Simulation summary

orthorhombic K₇TaAs₄ (Pmn2₁, No. 31) by HSE12 -> theoretical widest gap near the Fermi level 2.054 eV, theoretical gap between filled and empty levels 2.054 eV; vs measured: band gap 1.8 eV
orthorhombic perovskite SrNbO₃, (001) surface, 8.5 Å film by MACE-MPA-0 (machine-learned potential) -> surface energy 1.1 J/m2
CsK2Cl3 (Immm), (010) surface, 13.1 Å film by HSE12 -> theoretical smallest direct gap 6.367 eV
tetragonal NpOS (P4/nmm, No. 129), neutral Np vacancy, 24-atom cell by PBEsol+SOC -> net spin moment of the cell 14.88 μB, largest spin moment on one atom 2.392 μB, largest orbital moment on one atom, in size 2.428 μB
tetragonal TaCu₅ (P4/mmm, No. 123), (110) surface, 7.7 Å film by DFT-PBEsol -> work function 4.6 eV
monoclinic Mg₂ZnTe₃ (Cc, No. 9), (010) surface, 20.1 Å film by TPSS -> ionization energy 5.7 eV
Pd7SiAl8 (Cmmm), middle pair by DFT-HSE06 (remark: doubtful: it includes the strain energy of another functional's geometry) -> interaction energy of the pair (negative for attraction) 0.612 eV
orthorhombic CaHOF (Pmn2₁, No. 31), (100) surface, 10.6 Å film by DFT-HSE06 -> electron affinity 1.2 eV
tetragonal CaFeNiSi₂ (I4̄m2, No. 119), Mo-for-Fe substitution, 1 in 5 by DFT-r2SCAN -> lattice constant a 3.923 Å, lattice constant c 9.975 Å, mean distance from the doped site to its 4 nearest neighbours 2.414 Å, change in volume per atom 2.567 %
Cu8GaAl2 (P-1), Au substituting for Cu (site 3 of 4), 1 in 24 by DFT-HSE06 -> density of states within about 0.4 eV of the Fermi level 0.211 states/eV per atom
tetragonal RuSn₂ (I4/mcm, No. 140), W-for-Sn substitution, 6.25% W by DFT-HSE06 -> density of states within about 0.4 eV of the Fermi level 0.407 states/eV per atom
rhombohedral BaSrBiAt (R3m, No. 160), (112̄0) surface, 10.0 Å film by DFT-r2SCAN -> ionization energy 3.5 eV
orthorhombic LiLaGe₂ (Pnma, No. 62), Si-for-Ge substitution (4-fold site), 1 in 16 by DFT-HSE06 -> substitution energy 0.2 eV
orthorhombic Au₃CuGa₂ (Pmmn, No. 59) by DFT-PBEsol (remark: without LO-TO splitting) -> top optical phonon 206 cm-1
Ca₃PCl₃ perovskite by DFT-HSE06 -> longitudinal speed of sound in a polycrystal 5.909 km/s, transverse speed of sound in a polycrystal 3.523 km/s, elastic Debye temperature 389.6 K
hexagonal Zr₆RuSi₂ (P6̄2m, No. 189) by DFT-r2SCAN -> lattice constant a 7.579 Å, lattice constant c 3.564 Å, density 6.599 g/cm³, mean distance to the nearest neighbour 2.776 Å, mean distance from Si to its 9 nearest neighbours 2.883 Å